Formation energy, by material and method

SrMg2 (P63/mmc)
- calculated, DFT (LDA): -0.117 eV/atom
- lab: -21.4 kJ/mol, or -0.0738 eV per atom (formation enthalpy)
- lab: -21.3 kJ/mol, or -0.0737 eV/atom (formation enthalpy, Laves phase)

PrH2 (Fm-3m)
- calculated, DFT-HSE06: -0.713 eV/atom
- calculated, DFT-PBE: -0.608 eV/atom
- calculated, PBE0: -0.727 eV/atom
- calculated, DFT (LDA): -0.748 eV/atom
- calculated, DFT-r2SCAN: -0.724 eV/atom
- lab: -47.4 kcal/mol, or -0.685 eV/atom (formation enthalpy, 298 K)
- lab: -200 kJ/mol, or -0.691 eV/atom (formation enthalpy, single crystal, 298 K)
- lab: -207.9 kJ/mol, or -0.7184 eV/atom (formation enthalpy)
- lab: -49.8 kcal/mol, or -0.72 eV/atom (formation enthalpy, from dissociation pressures)

fluorite-type ScH2 (Fm-3m)
- calculated, DFT-r2SCAN: -0.749 eV/atom
- calculated, rev-vdW-DF2: -0.728 eV/atom
- calculated, the RPA on formation and cohesion (on PBE's orbitals): -0.68 eV/atom
- calculated, DFT-PBE: -0.674 eV/atom
- calculated, DFT-PBEsol: -0.759 eV/atom
- lab: -200 kJ/mol, or -0.691 eV/atom (formation enthalpy)
- lab: -48 kcal/mol, or -0.694 eV/atom (formation enthalpy, from dissociation pressures)
- lab: -208 kJ/mol, or -0.719 eV/atom (formation enthalpy)
- lab: -200.4 kJ/mol, or -0.6923 eV/atom (formation enthalpy, CaF2 type, 298 K)

murashkoite (FeP)
- calculated, the RPA on formation and cohesion (on r²SCAN's orbitals): -0.46 eV/atom
- calculated, DFT-PBEsol: -0.763 eV/atom
- calculated, DFT-PBE: -0.633 eV/atom
- calculated, DFT-r2SCAN: -0.45 eV/atom
- calculated, rev-vdW-DF2: -0.671 eV/atom
- lab: -117 kJ/mol, or -0.606 eV/atom (formation enthalpy, 298 K)

Na3BiO4 (P2/c)
- calculated, DFT-PBEsol: -1.446 eV/atom
- calculated, DFT-HSE06: -1.346 eV/atom
- calculated, DFT-PBE: -1.391 eV/atom
- calculated, MACE-MPA-0 (machine-learned potential): -1.514 eV/atom
- calculated, DFT-r2SCAN: -1.527 eV/atom
- lab: -288 kcal/mol, or -1.56 eV/atom (formation enthalpy, 298 K)
- lab: -291 kcal/mol, or -1.58 eV/atom (formation enthalpy, 298 K)

Tm2O3 (Ia-3)
- calculated, DFT-HSE06: -3.803 eV/atom
- calculated, DFT-r2SCAN: -4.013 eV/atom
- lab: -1889 kJ/mol, or -3.915 eV/atom (formation enthalpy, powder, 298 K, combustion calorimetry)
- lab: -1899.9 kJ/mol, or -3.9382 eV/atom (formation enthalpy, 298 K)

RhPb (P6/mmm)
- calculated, DFT-r2SCAN: -0.147 eV/atom
- calculated, DFT-PBE: -0.067 eV/atom
- calculated, DFT-HSE06: -0.292 eV/atom
- calculated, PBE0: -0.332 eV/atom
- calculated, DFT-PBEsol: -0.072 eV/atom
- lab: -33 kJ/mol, or -0.171 eV/atom (formation enthalpy, high-temperature direct synthesis calorimetry)

DyBr3 (R-3)
- calculated, DFT-PBE: -1.916 eV/atom
- lab: -834 kJ/mol, or -2.161 eV/atom (formation enthalpy, powder, 298.15 K, solution calorimetry in HCl)